Simulation summary

[HSE] ScYNaKTe4 (P2/m): density ρ = 4.489 g/cm^3, mean nearest-neighbor separation = 3.100 Å, a = 7.555 Å, cell length b = 4.364 Å, c lattice constant = 8.317 Å, lattice parameter β (conventional cell) = 107.7 °
[HSE12s] TaIr (Cmmm): V/N = 16 Å^3/atom; vs measured: TaIr (Pmma): volume 15.47 Å³/atom (diffraction)
[AM05] 2H-silver aluminate, -0.75% biaxial strain in the (11-20) plane: calculated smallest direct gap = 2.636 eV
[PET-OMAD-S (machine-learned potential)] Pd3Ir3Ge2Si (P-6): incompressibility = 209 GPa
[GFN1-xTB (tight binding)] Cu2HgI4 (P-42m) (remark: doubtful): electron band mass = 0.23 mₑ
[PET-MAD-S 1.6 (machine-learned potential)] BeCd3Se4 (I-42m), on the lattice of BeZn3Se4: lowest optical-branch frequency at the BZ center (negative for an imaginary mode) = -26.51 cm⁻¹
[GGA-PBEsol] AuLi2As (Cmcm): V/N = 17 Å^3/atom
[SevenNet-l3i5 (machine-learned potential)] MnTa5 (P4/mmm): formation enthalpy = 0.0 eV atom⁻¹